[PBE] RhYP [Pnma]: volume per atom = 17.3 Å³/atom
[r²SCAN+rVV10] Bi6Cd3Te2Cl8 [C2/m], no spin: volume per atom = 30.0 Å³/atom
[r²SCAN+rVV10] Pt2NaK3As4 [Pc]: volume per atom = 22.2 Å³/atom
[r2SCAN] LiMn6In2Sn4 [Amm2]: volume per atom = 19.1 Å³/atom
[r2SCAN] θ-Ni2Si: volume per atom = 10.7 Å³/atom [measured: volume = 10.22 Å³/atom (diffraction)]
[r2SCAN] SnCsIO6 [Imma]: volume per atom = 15.4 Å³/atom
[r²SCAN+rVV10] GaInTl2Se4 [I-42m]: volume per atom = 26.9 Å³/atom
[r²SCAN+U] Cs2Ni2Te3O9 [R3m]: volume per atom = 17.4 Å³/atom
[HSE06] PdSO4 [C2/c]: volume per atom = 14.8 Å³/atom
[r²SCAN+U] WNiSrBaO6 [F-43m]: volume per atom = 12.8 Å³/atom
[r2SCAN] double perovskite ReBa2LiO6: volume per atom = 13.4 Å³/atom
[PBE] K3SbS4 [I-43m], spin polarization neglected: volume per atom = 30.4 Å³/atom [measured: K3SbS4 (Cmc21): volume = 29.12 Å³/atom (diffraction)]
[r2SCAN] CsYZn3Se5 [R3m]: volume per atom = 26.5 Å³/atom
[r2SCAN] In4PrTe5 [R-3m]: volume per atom = 32.9 Å³/atom
[r²SCAN+rVV10] AgCO2 [P21/c]: volume per atom = 11.6 Å³/atom [measured: volume = 12.44 Å³/atom (300 K, diffraction)]
[r²SCAN+D3] OsC3O3I2 [C2/m]: volume per atom = 22.0 Å³/atom
[r2SCAN] ReCaF6 [R-3]: volume per atom = 16.5 Å³/atom
[HSE06] Ag2Se [Fm-3m]: volume per atom = 22.1 Å³/atom [measured: Ag2Se (P212121): volume = 19.86 Å³/atom (290 K, diffraction)]
[r2SCAN] Bi2ZnSr2 [Pmmn]: volume per atom = 33.9 Å³/atom
[PBE] Li5Cu3O10 [C2/m]: volume per atom = 9.8 Å³/atom
[PBE] YSi3N5 [P21]: volume per atom = 12.2 Å³/atom
[r2SCAN] ZnTlCl3 [Pnma]: volume per atom = 27.6 Å³/atom
[r2SCAN] L12 InLa3: volume per atom = 32.8 Å³/atom [measured: volume = 32.88 Å³/atom (diffraction)]
[r²SCAN+U] CoO [P63/mmc]: volume per atom = 9.7 Å³/atom [measured: CoO (Fm-3m): volume = 9.71 Å³/atom (diffraction)]
[HSE06] defect chalcopyrite Al2CdS4 [I-4]: volume per atom = 23.1 Å³/atom [measured: volume = 22.82 Å³/atom (diffraction)]
[r2SCAN] BaO [Cmcm]: volume per atom = 22.0 Å³/atom
[r2SCAN] Al3Rh4Fe [Im-3m]: volume per atom = 13.2 Å³/atom
[r²SCAN+D4] LiBH4 [F-43m]: volume per atom = 7.7 Å³/atom
[r2SCAN] sulvanite (VCu3S4): volume per atom = 19.4 Å³/atom [measured: volume = 19.59 Å³/atom (diffraction)]
[r²SCAN+rVV10] Tl2BaSnS4 [P21212]: volume per atom = 28.2 Å³/atom
[r²SCAN+rVV10] Bi4Zn3MgBa2 [C222]: volume per atom = 29.5 Å³/atom
[r2SCAN] Ti2Fe2Ru2SnSb [R-3m]: volume per atom = 14.7 Å³/atom